Calculations on AgBiF4 in P4/mmm, no. 123 with WC yield a volume of 15.1 Å^3/atom.
Calculations on IrCo in R-3m, no. 166 with PET-OMat-S (machine-learned potential) yield a volume of 13.0 Å^3/atom.
Calculations on YbIr2 in Fd-3m, no. 227 with SCAN yield a volume of 16.5 Å^3/atom. Measurements on it find a volume of 17.37 Å³/atom (diffraction).
Calculations on Nb6AlGaC2 in Amm2 with GGA-PBEsol yield a volume of 14.6 Å^3/atom.
With GGA-PBEsol, we obtain for Ti5Co4Al in P4/mmm, no. 123 a volume of 13.4 Å^3/atom.
With MACE-MPA-0 (machine-learned potential), we obtain for BaAg2SnS3Se in P1, no. 1 a volume of 26.7 Å^3/atom.
Calculations on NbTi2Mo2S10 in Cm with rVV10 yield a volume of 19.1 Å^3/atom.
With PET-OMAD-S (machine-learned potential), we obtain for CaTi2WO8 in C2/m, no. 12 (remark: doubtful: it relaxed to a cell whose proportions differ from the given one's by over 8%) a volume of 11.6 Å^3/atom.
Calculations on RuI3 in P-31m, no. 162 with r2SCAN+D3(BJ) yield a volume of 32.8 Å^3/atom.
With r²SCAN, we obtain for Mg2Co4As3P in Amm2, no. 38 (remark: doubtful) a volume of 14.4 Å^3/atom.
With PET-MAD-S 1.6 (machine-learned potential), we obtain for Zr3Pt2AuAl3 in P-62m, no. 189 (remark: doubtful: it relaxed to a cell whose proportions differ from the given one's by over 8%) a volume of 18.0 Å^3/atom.
With MACE-MPA-0 (machine-learned potential), we obtain for Th4CuAg3As4O4 in I-42m, no. 121 a volume of 17.8 Å^3/atom.
Calculations on TiCoPt2Al2 in Pm with EAM (force field) (remark: doubtful: it relaxed to a cell whose proportions differ from the given one's by over 8%) yield a volume of 14.9 Å^3/atom.
Calculations on InGa5PAs5 in Cm with PET-OMat-S (machine-learned potential) yield a volume of 24.2 Å^3/atom.
Calculations on KAgF3 in Pnma, no. 62 with r2SCAN+rVV10 yield a volume of 15.5 Å^3/atom. When it is measured, the volume is 16.09 Å³/atom (293 K, diffraction).
With MACE-MPA-0 (machine-learned potential), we obtain for Sr2Sc4S5O3 in Amm2, no. 38 a volume of 18.6 Å^3/atom.
With r²SCAN, we obtain for Ag2NiAu in Cmmm, no. 65 a volume of 15.6 Å^3/atom.
With r²SCAN, we obtain for Cs4AuBr3 in Cmmm, no. 65 a volume of 48.8 Å^3/atom.
With SevenNet-0 (machine-learned potential), we obtain for CeCuOTe in P4/nmm, no. 129 a volume of 19.8 Å^3/atom.
With PET-MAD-S 1.6 (machine-learned potential), we obtain for Nb3PS6 in P2_1/m, no. 11 a volume of 18.9 Å^3/atom.
Calculations on As2Te3 in C2/m, no. 12 with r2SCAN+D3(BJ) yield a volume of 28.1 Å^3/atom.
With GGA-PBEsol, we obtain for Co3Pt2Al in P4/mmm a volume of 12.3 Å^3/atom.
With HSE, we obtain for La2Lu2Co2Sn5 in Cm, no. 8 a volume of 24.1 Å^3/atom.
Calculations on Mo2IrCo in P4/mmm, no. 123 with GGA-PBEsol yield a volume of 13.6 Å^3/atom.